Calculated properties

DFT-r2SCAN run on Fe7Ni3 [C2/m] finished: formation energy = -0.04 eV/atom
DFT-r2SCAN run on BaCu₂Ga₅ [Immm] finished: formation energy = -0.30 eV/atom
DFT-r2SCAN run on Y₃Pd₂Sn₄ [C2/m] finished: formation energy = -0.80 eV/atom
r²SCAN+rVV10 run on Rb₇Mn₁₂Sb₁₂ [C2/m] finished: formation energy = -0.43 eV/atom
DFT-r2SCAN run on Na3Rh2USe6 [C2/m] finished: formation energy = -1.08 eV/atom
DFT-r2SCAN run on LaFe6Ga6 [Immm] finished: formation energy = -0.22 eV/atom
DFT-r2SCAN run on RhPt2Zn8 [Immm] finished: formation energy = -0.42 eV/atom
DFT-r2SCAN run on NiIrB [F-43m] finished: formation energy = -0.24 eV/atom
r²SCAN+rVV10 run on C₁₃H₁₈N₂O [P2₁] finished: formation energy = -0.14 eV/atom
r²SCAN+U run on UNb3O10 [Fddd] finished: formation energy = -3.12 eV/atom
r²SCAN+U run on Li₂CeVO₄ [I-4m2] finished: formation energy = -2.68 eV/atom
DFT-r2SCAN run on CaAg₂ [Imma] finished: formation energy = -0.28 eV/atom [experiment: formation enthalpy = -0.25 eV per atom (by solution calorimetry)]
r²SCAN+rVV10 run on CsDySnI₆ [P312] finished: formation energy = -1.27 eV/atom
DFT-r2SCAN run on Ba2Pd3Ga2 [C2/m] finished: formation energy = -0.62 eV/atom
DFT-r2SCAN run on AmSiBO₅ [P3₁] finished: formation energy = -3.04 eV/atom
DFT-r2SCAN run on CaPd₅ [P6/mmm] finished: formation energy = -0.37 eV/atom
DFT-r2SCAN run on Ru₄AlGe₃ [P4/mmm] finished: formation energy = -0.37 eV/atom
r²SCAN+rVV10 run on Tl₃NdTm₂Se₆ [C2/m] finished: formation energy = -1.59 eV/atom
DFT-r2SCAN run on LaOs2Al2B [P4/mmm] finished: formation energy = -0.59 eV/atom
r²SCAN+rVV10 run on PaOSCl [R3m] finished: formation energy = -2.65 eV/atom
r²SCAN+rVV10 run on Rb₂NiPt₂Se₄ [Fmmm] finished: formation energy = -0.76 eV/atom
r²SCAN+rVV10 run on Sm₃TiSb₅ [P6₃/mcm] finished: formation energy = -1.07 eV/atom
DFT-r2SCAN run on YMgNi [Pmma] finished: formation energy = -0.27 eV/atom
DFT-r2SCAN run on BiMnS₂Cl [Pnma] finished: formation energy = -0.94 eV/atom
r²SCAN+rVV10 run on Sn₃SeS₃ [Cmcm] finished: formation energy = -0.38 eV/atom
r²SCAN+rVV10 run on C14H14BrF3O2 [P-1] finished: formation energy = -0.35 eV/atom
DFT-r2SCAN run on Sc4MgO [C2/c] finished: formation energy = -1.04 eV/atom
r²SCAN+rVV10 run on C₁₂H₁₆Br₂ [P2₁/c] finished: formation energy = -0.11 eV/atom
DFT-r2SCAN run on SrPu(BO₃)₂ [R-3] finished: formation energy = -3.07 eV/atom
DFT-r2SCAN run on Zr₂Pt₂SnGe [Pm] finished: formation energy = -1.12 eV/atom
DFT-r2SCAN run on Ca₃Pd₂In₉ [Immm] finished: formation energy = -0.53 eV/atom
r²SCAN+rVV10 run on SrCa₂Te₃ [P-3m1] finished: formation energy = -1.96 eV/atom